When the (110) surface of wolframite-type MgMoO4 [P2/c] (10.9 Å film) is calculated with DFT-PBEsol, the calculated direct gap Eg,dir is 2.791 eV. In the lab, bulk MgMoO4 (C2/m) shows a band gap of 4.97 eV (single crystal, optical absorption edge). We ran HSEsol on the LiBaP(11-20) surface [P63/mmc] (film 6.7 angstroms in thickness) and found that its ionisation energy is 3.4 eV. We ran DFT-HSE06 on the LaPdSi(11-20) surface [P63/mmc] (film 8.4 angstroms in thickness) and found that its density of states within about 0.2 eV of the Fermi energy is 0.759 states/eV per atom. We ran SOGGA on V_Pd[0] (site 2 of 2) in Sc5Pd4Zn [P4/mmm] (40-atom supercell, elemental reference states) (remark: doubtful: it includes the strain energy of another functional's geometry) and found that its energy of formation is 2.4 eV.